Computed values

GdSH (space group P-6m2)
functional: HSE06
net magnetic moment: 2.33 μB per atom

KCoF3 (space group P4/mmm)
functional: HSE06
net magnetic moment: 0.00 μB per atom

Hf2TiVO8 (space group Pmm2), under 3 GPa
functional: r2SCAN
net magnetic moment: 0.08 μB per atom

MnZn3Te4 (space group R3m), spins parallel
functional: r2SCAN
net magnetic moment: 0.62 μB per atom

Ni2Fe (space group P2/m), +5.4% shear deformation between [010] and [001]
functional: r2SCAN
net magnetic moment: 1.42 μB per atom
lab value: unstrained Ni2Fe (alloy, Fm-3m): saturation moment per atom = 1.444 μB (2 K, SQUID)

Mn2CrS6 (space group C2/m)
functional: r2SCAN+rVV10
net magnetic moment: 0.91 μB per atom

HgMnF6 (space group C2/m)
functional: SCAN+rVV10
net magnetic moment: 0.38 μB per atom

Fe2Te3 (space group R-3)
functional: MS-B86bl
net magnetic moment: 0.44 μB per atom

Hf4Ru3Co (space group Pmmm), -1% biaxial strain parallel to (001)
functional: PBEsol
net magnetic moment: 0.08 μB per atom

Mo2VSnSe8 (space group P3m1)
functional: rev-vdW-DF2
net magnetic moment: 0.08 μB per atom

VIn3O6 (space group R3), in the ferromagnetic phase
functional: r2SCAN
net magnetic moment: 0.20 μB per atom

K2MoBr5I (space group I4mm)
functional: PBEsol
net magnetic moment: 0.22 μB per atom

MnRuBr6 (space group C2/m), lattice parameters set to CuRuBr6 values
functional: r2SCAN+rVV10
net magnetic moment: 0.83 μB per atom

FeIr2Zn (space group P4/mmm), +3% biaxial strain in the (001) plane
functional: MVS
net magnetic moment: 0.02 μB per atom

NiLi2CuO4 (space group P2/m)
functional: vdW-DF
net magnetic moment: 0.31 μB per atom

C4H12CuN2O4 (space group P21/c), under 0.5 GPa
functional: PBEsol+D3(BJ)
net magnetic moment: 0.04 μB per atom